Calculated properties

Q: What does HISS give for La$_{2}$CoNiO$_{6}$ (R-3, No. 148) ([11-20]–[1-100] shear strain: +3.6%)?
A: The maximum site-projected spin moment is 1.695 μB, the strain energy is 3.565 meV/atom and the σ$_{shear}$ is 2.890 GPa.

Task: estimate the PBEsol on HSE06 bands + SOC result for InAl3N4 (R3m) (+3.6% biaxial strain in the (0001) plane).
Answer: direction-averaged μ$_{e}$ at 300 K 839.2 cm²/Vs, μ$_{n}$ (∥ strain plane, avg., 300 K) 867.5 cm²/Vs, out-of-plane electron mobility at 300 K under in-plane strain 782.8 cm²/Vs, μ$_{p}$ at 300 K (isotropic average) 25.59 cm²/Vs, in-plane averaged hole mobility μ$_{h}$ (strained plane, T = 300 K) 38.36 cm²/Vs and component of the hole mobility tensor normal to the strained plane at 300 K 0.064 cm²/Vs

Task: estimate the MACE-MPA-0 (machine-learned potential) result for CsKAgSb (P21/m).
Answer: bulk modulus K 15 GPa

Q: What does r2SCAN give for TiSi3C4 (P3m1)?
A: The directional harmonic mean hole mass ⟨1/m$_{h}$*⟩⁻¹ is 0.700 m_0.

Q: What does PBEsol give for RhCo$_{3}$Pt$_{2}$ (P2/m, No. 10)?
A: The net spin moment is 1.14 μB/atom.

Task: estimate the GW (G0W0@HSE06) result for BiN$_{2}$F$_{5}$ (Immm, No. 71) ([010]–[100] shear strain: +1.2%).
Answer: calculated band gap 6.96 eV

Q: What does HSE06 give for Sn$_{4}$SSe$_{2}$Te (P4/mmm, No. 123)?
A: The calculated band gap is 0.00 eV.

Task: estimate the HSE06 result for CrB-type ZrAl (Cmcm).
Answer: frequency of the lowest Γ-point optical mode (negative values denote imaginary frequencies) 126.1 cm-1

Q: What does DD-r2SCANH give for Sc2LuAlO6 (R-3)?
A: The calculated band gap is 7.38 eV.

Task: estimate the MACE-MPA-0 (machine-learned potential) result for SrBiPO$_{6}$ (P312, No. 149).
Answer: bulk modulus K 94 GPa

Q: What does AM05 give for Ag2H6As2IBr (Pm)?
A: The conduction-band effective mass is 0.33 m_0.

Task: estimate the PBEsol result for Ag$_{10}$PtAu (Fmmm, No. 69) (biaxially strained by +1.5% in the (100) plane).
Answer: frequency of the lowest Γ-point optical mode (negative values denote imaginary frequencies) 44.06 cm-1

Q: What does BEEF-vdW give for Mg$_{2}$GeZn$_{2}$O$_{5}$ (R3m, No. 160)?
A: The E$_{form}$ is -1.80 eV atom⁻¹.

Q: What does r2SCAN give for barium aluminum oxide (C2, No. 5) (uniaxial strain ∥ [001]: -3.6%)?
A: The calculated band gap is 4.84 eV.
Experiment gives BaAl2O4 (P63) an optical gap of 6.5 eV (roughly, at 10 K, by ultraviolet excitation spectroscopy, on a powder).

Task: estimate the PBEsol+D3(BJ) result for NaGaH4 (F-43m).
Answer: frequency of the lowest Γ-point optical mode (negative values denote imaginary frequencies) -380.0 cm-1, average high-frequency dielectric constant 3.663, directionally averaged long-wavelength refractive index 1.914 and optical anisotropy Δn (n$_{e}$ − n$_{o}$) 0.000

Q: What does TPSS give for CaTiZnGa (F-43m)?
A: The net spin moment is 0.28 μB/atom.

Q: What does HSE06 give for Pd$_{2}$Ag$_{2}$Zn (I4/mmm, No. 139)?
A: The density of states within about 0.2 eV of the Fermi energy is 0.201 states/eV per atom.

Task: estimate the HSE06 result for RbNiAsF$_{6}$ (P3, No. 143) (in the unit cell of RbNiSbF$_{6}$).
Answer: mean NN distance 1.984 Å and avg. NN distance at the As site (6 neighbors) 2.083 Å

Task: estimate the r2SCAN result for Mg$_{4}$ZnO$_{5}$ (I4/m, No. 87) (under biaxial strain of +1.5% in the (100) plane, other dimensions fixed).
Answer: strain energy 5.030 meV/atom and ⟨σ$_{∥}$⟩ (tension positive) 5.824 GPa

Q: What does GLLB-SC give for Ga2BP3 (P3m1) (-1.2% uniaxial strain along [0001])?
A: The calculated band gap is 1.47 eV.

Q: What does r2SCAN give for SrYGa (P4/nmm)?
A: The V/N is 32.5 Å³/atom.

Task: estimate the LDA result for Mo$_{2}$ZrS$_{3}$Te$_{3}$ (P3m1, No. 156) (in the unit cell of Hf$_{2}$ZrS$_{3}$Te$_{3}$).
Answer: net spin moment 0.00 μB/atom

Task: estimate the r2SCAN result for NiAg$_{3}$ (Pm-3m, No. 221).
Answer: V/N 15.5 Å³/atom

Q: What does PET-MAD-S 1.6 (machine-learned potential) give for Ta$_{5}$VSn$_{6}$ (C2/m, No. 12)?
A: The V/N is 22.5 Å³/atom.